{"compound": "potassium dichloroiodate (KICl₂)", "space_group": "P6₃/mmc", "system": "(11-20) surface plane, 5.0-Å-thick slab", "method": "HSE", "theoretical smallest direct gap [eV]": 3.623}
{"compound": "chromium disulfide (CrS₂)", "space_group": "R3m", "system": "ultrathin sheet, 3-layer stack", "method": "HISS", "theoretical smallest direct gap [eV]": 1.040}
{"compound": "NaBeP", "space_group": "P63/mmc", "system": "(11-20) surface, 5.5 Å film", "method": "HSE", "theoretical smallest direct gap [eV]": 2.385}
{"compound": "Ge₂HfTiO₆ (11-20)", "space_group": "R3m", "system": "5.6-Å-thick slab", "method": "HSE", "theoretical smallest direct gap [eV]": 3.929}
{"compound": "B₇N₄P₃", "space_group": "Cm", "system": "ultrathin sheet, 2-layer stack", "method": "TASK", "theoretical smallest direct gap [eV]": 1.204}
{"compound": "InBiTe2", "space_group": "R3m", "system": "(11-20) surface, 11.0 Å film", "method": "HISS", "theoretical smallest direct gap [eV]": 1.101}
{"compound": "monoclinic Cu2SiS3", "space_group": "Cc", "system": "(010) surface, 16.6 Å film", "method": "LDA", "theoretical smallest direct gap [eV]": 1.094, "experiment": "bulk Cu2SiS3 (Cc): band gap 2.56 eV (powder)"}
{"compound": "K2MgH3F", "space_group": "Immm", "system": "(100) surface, 9.9 Å film", "method": "HSE", "theoretical smallest direct gap [eV]": 4.126}
{"compound": "SnZnSeTe", "space_group": "P6₃mc", "system": "ultrathin sheet, 2-layer stack", "method": "LDA", "theoretical smallest direct gap [eV]": 0.966}
{"compound": "Ge₃SSeTe (0 1 0)", "space_group": "Cm", "system": "5.9-Å-thick slab", "method": "r²SCAN", "theoretical smallest direct gap [eV]": 0.772}
{"compound": "HfSnS₃Se (1 1 0)", "space_group": "Imm2", "system": "15.6-Å-thick slab", "method": "TASK", "theoretical smallest direct gap [eV]": 1.289}
{"compound": "InBiS₂ (0 1 0)", "space_group": "C2/m", "system": "3.7-Å-thick slab", "method": "HSE", "theoretical smallest direct gap [eV]": 1.197}
{"compound": "Ba₂CdB₂O₆ (1 0 0)", "space_group": "C2/m", "system": "4.2-Å-thick slab", "method": "HSE", "theoretical smallest direct gap [eV]": 3.488}
{"compound": "InAl₃N₂As₂ (11-20)", "space_group": "P3m1", "system": "3.6-Å-thick slab", "method": "HSE12s", "theoretical smallest direct gap [eV]": 2.838}
{"compound": "BaCuBSe₃ (1 0 0)", "space_group": "C2/m", "system": "5.1-Å-thick slab", "method": "HSE", "theoretical smallest direct gap [eV]": 1.879}
{"compound": "Rb₂PdF₆ (1 1 1)", "space_group": "Fm-3m", "system": "4.9-Å-thick slab", "method": "r2SCAN+D3(BJ)-ATM", "theoretical smallest direct gap [eV]": 2.901}
{"compound": "cadmium chloride (CdCl₂)", "space_group": "R-3m", "system": "ultrathin sheet, 1-layer", "method": "HSE06@PBE", "theoretical smallest direct gap [eV]": 5.312, "experiment": "bulk CdCl2 (R-3m): band gap 6.4 eV (single crystal, near-normal-incidence reflectance)"}
{"compound": "Cs2MgCl4", "space_group": "I4/mmm", "system": "(100) surface, 5.1 Å film", "method": "HSE", "theoretical smallest direct gap [eV]": 5.927}
{"compound": "Hf₃Ti₂S₄Se₆", "space_group": "Cm", "system": "ultrathin sheet, 1-layer", "method": "mBEEF", "theoretical smallest direct gap [eV]": 0.495}
{"compound": "LaNiSb", "space_group": "P63/mmc", "system": "(11-20) surface, 8.7 Å film", "method": "HSE", "theoretical smallest direct gap [eV]": 0.560}
{"compound": "MgPb₆S₇", "space_group": "C2/m", "method": "GGA-PBEsol", "theoretical smallest direct gap [eV]": 0.629}
{"compound": "CaHfO3", "space_group": "R-3", "system": "(11-20) surface, 11.0 Å film", "method": "HISS", "theoretical smallest direct gap [eV]": 6.050}
{"compound": "KYbS₂", "system": "slab cut parallel to the (11-20) plane, roughly 8 Å in thickness, outermost K sites occupied by Cs", "method": "HSE", "remark": "4f levels left out", "theoretical smallest direct gap [eV]": 3.340}
{"compound": "NiAlNO", "space_group": "P4/nmm", "method": "HSE12s", "remark": "doubtful", "theoretical smallest direct gap [eV]": 0.214}